| crystal | symmetry | case | method | remark | result | experiment |
|---|---|---|---|---|---|---|
| YPd | Cmcm, No. 63 | [010] axis strained by +2.4%, remaining dimensions unchanged | DFT (r2SCAN) | - | mean distance to the nearest neighbour 2.954 Å; shortest distance from Pd to its first shell of neighbours 2.924 Å; longest distance from Pd to its first shell of neighbours 3.016 Å | - |
| AlInSi2O7 | C2, No. 5 | - | hybrid DFT (HSE06) | - | calculated smallest direct gap 5.496 eV | - |
| WCrB2 | Amm2, No. 38 | - | DFT (PBEsol) | - | volume 9.3 Å³ per atom | - |
| ScHfAu2 | Fm-3m, No. 225 | - | PET-OMat-S (machine-learned potential) | - | volume 19.7 Å³ per atom | - |
| BaGeF | R-3m, No. 166 | - | rev-vdW-DF2 | doubtful: it includes the strain energy of another functional's geometry | energy of formation -2.23 eV per atom | - |
| CoTiNi2N | P4/mmm, No. 123 | lattice parameters set to CoPtNi2N values | DFT (PBEsol) | doubtful | density of states within about 0.4 eV of the Fermi level 1.232 states/eV per atom; spin polarisation near the Fermi level -21.40 %; highest zone-centre vibration of the computed cell 701.0 cm⁻¹; largest spin moment on one atom 0.801 μB | - |
| CaMg2P2 | P-3m1, No. 164 | - | DFT (PBEsol) | - | bulk modulus 60 GPa | - |
| Y3Rh2Ag | P4/mmm | +1.5% biaxial strain in the (001) plane, other dimensions held | hybrid DFT (HSE06) | - | calculated band gap 0.00 eV | - |
| Na2Mg2AsBi | P4mm, No. 99 | - | DFT (r2SCAN) | - | energy of formation -0.64 eV per atom | - |
| cubic perovskite CsMgCl3 | - | - | SCAN | - | calculated smallest direct gap 5.253 eV | CsMgCl3 (P63/mmc): band gap = 8.5 eV |
| Nb2FeMn | Fm-3m, No. 225 | - | PBEsol+SOC | - | density of states within about 0.2 eV of the Fermi level 0.829 states/eV per atom; largest spin moment on one atom 1.133 μB; largest orbital moment on one atom, in size 0.031 μB | - |
| ordered InP0.5As0.25Sb0.25 | P-4m2, No. 115 | - | DFT (r2SCAN) | doubtful: the gap is so narrow that the bands may be inverted | hole mass (harmonic mean over directions) 0.059 m_e | - |
| LaPd4Al3 | R-3m, No. 166 | - | HISS | without LO-TO splitting | top optical phonon 335 cm⁻¹ | - |
| Ta2W2MoN5 | P3m1 | +1.6% uniaxial strain along [0001] | DFT (PBEsol) | - | mean transverse strain -0.429 % | - |
| MgSeO4 | I-4 | - | DFT (PBEsol) | without LO-TO splitting | top optical phonon 885 cm⁻¹ | - |
| LiFeSn2O6 | R3 | - | rigid-ion Morse (force field) | not the ground state | shear modulus (Hill average) 77.90 GPa; Young's modulus (Hill average) 200.2 GPa; elastic constant C11 292.6 GPa; elastic constant C12 111.9 GPa; elastic constant C13 88.82 GPa; elastic constant C33 243.1 GPa | - |
| Ga4Al3N5As2 | Cm, No. 8 | - | DFT (r2SCAN) | - | density of states within about 0.4 eV of the Fermi level 0.061 states/eV per atom | - |
| CaZn4S5 | I-4m2, No. 119 | - | hybrid DFT (HSE06) | - | calculated smallest direct gap 3.214 eV | - |
| PdP2O6 | Pmna | +3% uniaxial strain along [100], other dimensions held | DFT (PBEsol) | - | lowest optical phonon at the zone centre (negative if imaginary) 49.84 cm⁻¹ | - |
| MnS | I-4m2, No. 119 | - | LAK | - | net moment 0.00 μB per atom | - |
| BeCdHgSe3 | Cm, No. 8 | - | DFT (PBEsol) | - | mean electron mass 0.07 electron masses | - |
| Er2CuAu | Fm-3m | - | DFT (r2SCAN) | - | net moment 1.42 μB per atom | - |
| BeZn3S2Se2 | Amm2, No. 38 | - | DFT (r2SCAN) | - | volume 19.7 Å³ per atom | - |
| Ba3Zr2PbO9 | P-3m1, No. 164 | - | MACE-MPA-0 (machine-learned potential) | - | elastic constant C44 76.03 GPa; Poisson's ratio (Hill average) 0.270; longitudinal speed of sound in a polycrystal 5.859 km/s; transverse speed of sound in a polycrystal 3.287 km/s; elastic Debye temperature 434.6 K | - |
| LuScN2 | Cmmm | - | MS0 | doubtful: it includes the strain energy of another functional's geometry | energy of formation -1.96 eV per atom | - |
| Mg5PdSn | P4/mmm, No. 123 | - | rev-vdW-DF2 | - | density of states within about 0.2 eV of the Fermi level 0.269 states/eV per atom | - |
| HfPd | Cmcm, No. 63 | - | r²SCAN-L | doubtful: it includes the strain energy of another functional's geometry | energy of formation -0.62 eV per atom | formation enthalpy = -134.8 kJ/mol (high-temperature mixing calorimetry at 1400 K) |
| MnSe2 | P63/mmc | on the lattice of VSe2 | hybrid DFT (HSE06) | - | calculated band gap 0.00 eV | - |
| ordered CaZnSi0.5Ge0.5 | C2/m, No. 12 | - | HSEsol | - | density of states within about 0.4 eV of the Fermi level 0.176 states/eV per atom; energy of mixing from CaZnSi and CaZnGe in the P63/mmc structure 0.069 meV/atom | - |
| ordered MgTe0.5Se0.5 | P4/mmm, No. 123 | - | DFT (r2SCAN) | - | density 4.502 g/cm³; mean distance to the nearest neighbour 2.859 Å; mean distance from Se to its 6 nearest neighbours 2.866 Å; mean distance from Te to its 6 nearest neighbours 2.866 Å | - |
| o-HfO2 | Pca2_1, No. 29 | - | hybrid DFT (HSE06) | - | lowest optical phonon at the zone centre (negative if imaginary) 122.8 cm⁻¹ | - |
| RuAsTe | P2_1/c, No. 14 | +3.6% [100]/[010] shear strain | DFT (PBEsol) | - | energy relative to the unstrained cell 8.257 meV/atom; shear stress 3.768 GPa | - |